Simulation summary

| crystal | space group | system | measured | method | remark | result |
|---|---|---|---|---|---|---|
| Y5Fe2Co3Ga | Cmcm | - | - | GGA-PBE | - | largest spin moment on one atom 1.620 μB |
| monoclinic ordered AlTa0.5Nb0.5O4 | P2 | - | - | GGA-PBEsol | - | computed band gap 3.31 eV |
| monoclinic Hf6C5 | C2/m | under biaxial strain of +2.4% in the (001) plane | - | SCAN | - | density of states within about 0.4 eV of the Fermi level 0.223 states/eV per atom |
| Ag | R-3m | +1.5% uniaxial strain along [1-100] | - | DFT-LDA | - | density of states within about 0.2 eV of the Fermi level 0.282 states/eV per atom; mean Fermi velocity 13.16 10⁵ m/s; uniaxial stress, positive in tension 1.720 GPa |
| rhombohedral ordered In0.5Ga0.5AlO3 | R3 | under biaxial strain of -0.8% in the (0001) plane | - | GGA-PBE | - | lattice constant a 5.029 Å; lattice constant c 13.56 Å; density 5.610 g/cm³; mean distance to the nearest neighbour 1.918 Å; shortest distance from O to its first shell of neighbours 1.879 Å; longest distance from O to its first shell of neighbours 2.089 Å |
| rhombohedral GeSc2TiO6 | R3 | - | - | MACE-MPA-0 (machine-learned potential) | - | formation energy -2.96 eV per atom |
| NaCl-type CuI | - | - | CuI (sphalerite, F-43m): band gap = 2.95 eV (298 K, direct) | DFT-LDA | - | computed band gap 0.00 eV |
| ZrOS | P213 | -0.75% uniaxial strain along [111] | unstrained ZrOS (P213): volume = 15.40 Å³/atom (diffraction) | PET-MAD-S 1.6 (machine-learned potential) | - | volume 15.6 Å³ per atom |
| orthorhombic ordered Zr0.5Ti0.5Si2 | F222 | strained +2.25% in shear between [010] and [100] | - | GGA-PBE | - | mean distance to the nearest neighbour 2.606 Å; shortest distance from Zr to its first shell of neighbours 2.650 Å; longest distance from Zr to its first shell of neighbours 2.891 Å |
| HfSe2 | - | atomically thin sheet | - | GGA-PBE | - | ionization potential 5.58 eV |
| rhombohedral ordered InP0.125As0.875 | R3 | - | - | PET-OMat-S+D3(BJ) (machine-learned potential) | - | bulk modulus 55 GPa |
| α-cristobalite SiO2 | - | P = 7.5 GPa | SiO2 (amorphous) at ambient pressure: band gap = 8.9 eV (approximate) | HSEsol | - | computed band gap 7.59 eV |
| VNb2TaO8 | P2/m | -1.5% biaxial strain in the (100) plane | - | MACE-MPA-0 (machine-learned potential) | - | energy relative to the unstrained cell 3.084 meV/atom; mean in-plane stress, positive in tension -2.690 GPa |
| InGaN2 | P-4m2 | -0.5% biaxial strain in the (001) plane | - | DFT-LDA | - | volume 13.1 Å³ per atom |
| monoclinic TaNb2N3 | P2/m | - | - | r2SCAN meta-GGA | - | density of states within about 0.4 eV of the Fermi level 0.427 states/eV per atom |
| triclinic NaMnO2 | P-1 | +1% [001] uniaxial strain, lateral dimensions fixed | - | r2SCAN meta-GGA | doubtful: it includes the strain energy of another functional's geometry | energy relative to the unstrained cell 2.987 meV/atom |